When p-type conduction in kesterite AgCuZnSnSe4 is calculated with r2SCAN+SOC (remark: The undoped crystal's own electrons and holes change the coefficient by 10 μV/K or more up to 10¹⁸ per cm³ at 300 K, up to 10¹⁹ at 600 K and up to 10²⁰ at 900 K, and the second set's often at heavier doping and lower temperature too. Those values, of which some even have their sign reversed, hang on the gap, and on giving electrons and holes the same relaxation time. r2SCAN usually makes a gap too narrow. HSE06 gives these bands a gap of 0.75 eV), the highest power factor over relaxation time (300 K) is 13 ×10¹⁰ W/(m K² s), the highest power factor over relaxation time (600 K) is 39 ×10¹⁰ W/(m K² s) and the highest power factor over relaxation time (900 K) is 61 ×10¹⁰ W/(m K² s).

We ran r²SCAN on TlSb4F13 (space group I-4) and found that its volume is 17 Å³/atom. Measurements on TlSb4F13 (I-4) find a volume of 16.99 Å³/atom (295 K, diffraction).